First-principles data

## Nb<sub>14</sub>VPt (space group P4/mmm, no. 123), neutral platinum antisite on the niobium site (Pt<sub>Nb</sub>) (site 2 of 5), 32-atom supercell
DFT (PBEsol) results
mean density of states in a window of roughly ±0.4 eV centred on E<sub>F</sub>: 0.933 states/eV per atom

## PdTe2 (space group P-3m1)
DFT (PBEsol) results
mean density of states in a window of roughly ±0.4 eV centred on E<sub>F</sub>: 0.475 states/eV per atom

## Pd6Ag2B (space group Fm-3m), neutral Ag vacancy, 36-atom cell
vdW-DF3-opt2 results
remark: doubtful
mean density of states in a window of roughly ±0.4 eV centred on E<sub>F</sub>: 0.643 states/eV per atom

## RuIr (space group Cm, no. 8), gold substitutional on ruthenium (Au<sub>Ru</sub>) (site 5 of 5), site fraction 1/15
hybrid DFT (HSE06) results
mean density of states in a window of roughly ±0.4 eV centred on E<sub>F</sub>: 0.757 states/eV per atom

## Pt<sub>2</sub>NiCu<sub>5</sub> (space group Pmmm, no. 47), neutral copper antisite on the platinum site (Cu<sub>Pt</sub>), 32-atom supercell
mBEEF results
mean density of states in a window of roughly ±0.4 eV centred on E<sub>F</sub>: 0.742 states/eV per atom

## TaTe2Se2 (space group Pma2)
DFT (PBEsol) results
mean density of states in a window of roughly ±0.4 eV centred on E<sub>F</sub>: 0.311 states/eV per atom
mixing energy relative to TaTe<sub>4</sub> and TaSe<sub>4</sub> in the P4/mcc structure: -5.805 meV/atom

## Ba<sub>3</sub>SrMg<sub>8</sub> (space group P3m1, no. 156), potassium substitutional on barium (K<sub>Ba</sub>) (next to 3 Ba, 12 Mg and 1 Sr), site fraction 1/9
r²SCAN+SOC results
mean density of states in a window of roughly ±0.4 eV centred on E<sub>F</sub>: 0.737 states/eV per atom

## HfNi<sub>3</sub>Zn<sub>2</sub> (space group P-3m1, no. 164), cadmium substitutional on zinc (Cd<sub>Zn</sub>) (next to 3 Hf, 8 Ni and 3 Zn), site fraction 1/12
AM05 results
mean density of states in a window of roughly ±0.4 eV centred on E<sub>F</sub>: 0.601 states/eV per atom

## NiAl<sub>2</sub>O<sub>4</sub> (nickel aluminate) (space group I4<sub>1</sub>/amd, no. 141), phosphorus substitutional on oxygen (P<sub>O</sub>), site fraction 1/16
hybrid DFT (HSE06) results
mean density of states in a window of roughly ±0.4 eV centred on E<sub>F</sub>: 0.004 states/eV per atom
net spin magnetisation per cell: 5 Bohr magnetons
maximum site-projected spin moment: 1.734 Bohr magnetons

## HfTaNb (space group P3m1, no. 156)
rMS-RPBEl results
mean density of states in a window of roughly ±0.4 eV centred on E<sub>F</sub>: 1.283 states/eV per atom

## Zr<sub>3</sub>W<sub>3</sub>Al<sub>2</sub>C<sub>4</sub> (space group P3m1, no. 156)
SOGGA results
mean density of states in a window of roughly ±0.4 eV centred on E<sub>F</sub>: 0.429 states/eV per atom

## AlB2-type scandium diboride (space group P6/mmm, no. 191)
vdW-DF3-opt1 results
mean density of states in a window of roughly ±0.4 eV centred on E<sub>F</sub>: 0.301 states/eV per atom

## Ti<sub>10</sub>Ga<sub>6</sub>N (space group P-31m, no. 162), aluminum substitutional on gallium (Al<sub>Ga</sub>), 16.7% Al-doped
hybrid DFT (HSE06) results
mean density of states in a window of roughly ±0.4 eV centred on E<sub>F</sub>: 0.625 states/eV per atom

## Yb<sub>2</sub>CdS<sub>4</sub> (space group I4<sub>1</sub>/amd, no. 141), neutral vacant sulfur site (Vac<sub>S</sub>), 28-atom supercell
DFT (r2SCAN) results
remark: doubtful: the average over energy may be far from the value at the Fermi level itself, and can even change the other way
mean density of states in a window of roughly ±0.4 eV centred on E<sub>F</sub>: 3.528 states/eV per atom

## Zr<sub>2</sub>Ti<sub>2</sub>NbN<sub>5</sub> (space group R3m, no. 160), neutral niobium antisite on the titanium site (Nb<sub>Ti</sub>) (site 2 of 2), 40-atom supercell
DFT (PBEsol) results
remark: doubtful: the cell isn't fully relaxed
mean density of states in a window of roughly ±0.4 eV centred on E<sub>F</sub>: 0.390 states/eV per atom

## TaPd<sub>3</sub> (space group P6<sub>3</sub>/mmc, no. 194)
DFT (r2SCAN) results
mean density of states in a window of roughly ±0.4 eV centred on E<sub>F</sub>: 0.432 states/eV per atom
Voigt–Reuss–Hill shear modulus: 92.19 GPa
E<sub>VRH</sub>: 243.5 GPa
C11: 389.3 GPa
C12: 161.7 GPa
C13: 140.1 GPa

## IrCuZn<sub>6</sub> (space group Pmm2, no. 25)
DFT (PBEsol) results
mean density of states in a window of roughly ±0.4 eV centred on E<sub>F</sub>: 0.294 states/eV per atom

## Fe<sub>2</sub>Al<sub>3</sub>Si (space group Fd-3m, no. 227), antimony substitutional on iron (Sb<sub>Fe</sub>), site fraction 1/8
r²SCAN+rVV10 results
remark: doubtful: the average over energy may be far from the value at the Fermi level itself, and can even change the other way
mean density of states in a window of roughly ±0.4 eV centred on E<sub>F</sub>: 0.431 states/eV per atom

## SrMo<sub>31</sub> (space group Fm-3m, no. 225)
DFT (LDA) results
mean density of states in a window of roughly ±0.4 eV centred on E<sub>F</sub>: 0.639 states/eV per atom

## CaNi4Si2 (space group P42/mnm)
SCAN+rVV10 results
mean density of states in a window of roughly ±0.4 eV centred on E<sub>F</sub>: 0.537 states/eV per atom

## PtIn<sub>5</sub> (space group P2<sub>1</sub>/m, no. 11), (100)-oriented surface, film thickness 8.3 Å
hybrid DFT (HSE06) results
mean density of states in a window of roughly ±0.4 eV centred on E<sub>F</sub>: 0.403 states/eV per atom

## Sr<sub>2</sub>AuCu<sub>3</sub>As<sub>4</sub> (space group P-4m2, no. 115)
HISS results
mean density of states in a window of roughly ±0.4 eV centred on E<sub>F</sub>: 0.266 states/eV per atom

## Y<sub>6</sub>Bi<sub>2</sub>Sb<sub>3</sub>Te (space group C2/m, no. 12), neutral antimony self-interstitial (Sb<sub>i</sub>), 36-atom supercell
hybrid DFT (HSE06) results
mean density of states in a window of roughly ±0.4 eV centred on E<sub>F</sub>: 0.206 states/eV per atom

## Pt<sub>2</sub>Ni<sub>12</sub>Si<sub>7</sub> (space group P-6, no. 174), cobalt substitutional on nickel (Co<sub>Ni</sub>) (site 4 of 4), 8.33% Co-doped
DFT (r2SCAN) results
mean density of states in a window of roughly ±0.4 eV centred on E<sub>F</sub>: 0.449 states/eV per atom
spin polarisation of the electronic states near the Fermi level: -7.77 %
net spin magnetisation per cell: 0.994 Bohr magnetons
maximum site-projected spin moment: 1.167 Bohr magnetons

## full-Heusler MnCo<sub>2</sub>Ge
r²SCAN-L results
mean density of states in a window of roughly ±0.4 eV centred on E<sub>F</sub>: 0.341 states/eV per atom
spin polarisation of the electronic states near the Fermi level: 85.67 %
maximum site-projected spin moment: 3.101 Bohr magnetons
expt.: ordered moment 3.61 μB (for Mn, spin moment, neutron scattering)

## Hf<sub>3</sub>Cu<sub>6</sub>Ga<sub>5</sub> (space group C2/m, no. 12), neutral vacant gallium site (Vac<sub>Ga</sub>) (5-fold site), 28-atom supercell
optPBE-vdW results
mean density of states in a window of roughly ±0.4 eV centred on E<sub>F</sub>: 0.464 states/eV per atom

## L12 FePd<sub>3</sub> (space group Pm-3m, no. 221)
HSE12s results
mean density of states in a window of roughly ±0.4 eV centred on E<sub>F</sub>: 0.395 states/eV per atom
spin polarisation of the electronic states near the Fermi level: -32.37 %
maximum site-projected spin moment: 4.021 Bohr magnetons
expt.: ordered moment 3 μB (for Fe, neutron diffraction)

## FeCo<sub>2</sub>NiB<sub>4</sub> (space group Pm, no. 6), aluminum substitutional on boron (Al<sub>B</sub>) (site 3 of 4), site fraction 1/16
BLYP results
mean density of states in a window of roughly ±0.4 eV centred on E<sub>F</sub>: 0.385 states/eV per atom

## TiWN (space group I41md), P substituting for N, 1 in 10
hybrid DFT (HSE06) results
mean density of states in a window of roughly ±0.4 eV centred on E<sub>F</sub>: 0.391 states/eV per atom

## TiAl<sub>3</sub> (titanium trialuminide) (space group I4/mmm, no. 139)
LDA (VWN) results
mean density of states in a window of roughly ±0.4 eV centred on E<sub>F</sub>: 0.390 states/eV per atom

## AlB2-type magnesium diboride (space group P6/mmm, no. 191), sodium substitutional on magnesium (Na<sub>Mg</sub>), site fraction 1/8
DFT (PBEsol) results
mean density of states in a window of roughly ±0.4 eV centred on E<sub>F</sub>: 0.236 states/eV per atom

## FeNi6Ge (space group P4/mmm), neutral Ni vacancy (next to 2 Fe, 2 Ge and 8 Ni), 32-atom cell
vdW-DF2 results
mean density of states in a window of roughly ±0.4 eV centred on E<sub>F</sub>: 0.878 states/eV per atom
spin polarisation of the electronic states near the Fermi level: -31.24 %
net spin magnetisation per cell: 19.51 Bohr magnetons
maximum site-projected spin moment: 2.782 Bohr magnetons